With PET-OMAD-S (machine-learned potential), we obtain for beta-HgS a volume per atom of 25 Å³ per atom. In experiments on HgS (F-43m), the volume is 25.05 Å³/atom (diffraction).
With GFN1-xTB (tight binding), we obtain for ordered Si0.5Ge0.25Sn0.25 (Cm) a volume per atom of 25 Å³ per atom.
Calculations on AlBNSb (R3m) with DFT (PBEsol) yield a volume per atom of 14 Å³ per atom.
Calculations on InAlPAs (R3m) with DFT (PBE) yield a volume per atom of 25 Å³ per atom.
With PET-OMat-S (machine-learned potential), we obtain for Cu3Au2 (C2/m) a volume per atom of 14 Å³ per atom.
Calculations on Zn8Ag5Cd3 (Pm-3m) with DFT (PBEsol) yield a volume per atom of 16 Å³ per atom.
With SevenNet-0 (machine-learned potential), we obtain for ZnCd3Te4 (P-43m) a volume per atom of 35 Å³ per atom.
Calculations on stishovite (SiO2) (P42/mnm) with BKS (force field) yield a volume per atom of 8 Å³ per atom. When it is measured, the volume is 7.75 Å³/atom (diffraction).
With PET-OMat-S (machine-learned potential), we obtain for Ni2Ge (Pnma) a volume per atom of 12 Å³ per atom.
With PET-OMat-S+D3(BJ) (machine-learned potential), we obtain for Cu2SO4 (Fddd) a volume per atom of 13 Å³ per atom.
Calculations on Al2SrSi2 (P-3m1) with PET-OMAD-S (machine-learned potential) yield a volume per atom of 22 Å³ per atom.
With DFT (PBEsol), we obtain for PdCuAgCo (P3m1) a volume per atom of 15 Å³ per atom.